Si2GeSn (P3m1), P substituting for Ge, 1 in 9 / PET-OMat-S (machine-learned potential) / ΔE_sub -0.3 eV
alpha-quartz germanium oxide (No. 154) / rigid-ion Morse (force field) / atomic volume 17 Å3/atom [observed: volume = 13.53 Å³/atom (diffraction)]